DFT results

According to GGA-PBEsol, BaSrZr2O6 (space group Pmm2) has a volume of 14 Å³/atom.
According to GGA-PBEsol, FeNi2Ge (space group P4/mmm) (remark: not the ground state) has a volume of 11 Å³/atom.
At the RPBE level, B3 HfN shows a volume of 15 Å³/atom. Measurements on HfN (Fm-3m) find a volume of 11.53 Å³/atom (diffraction).
At the GGA-PBE level, alpha-cristobalite SiO2 (remark: doubtful) shows a volume of 15 Å³/atom. Measurements on it find a volume of 14.11 Å³/atom (10 K, diffraction).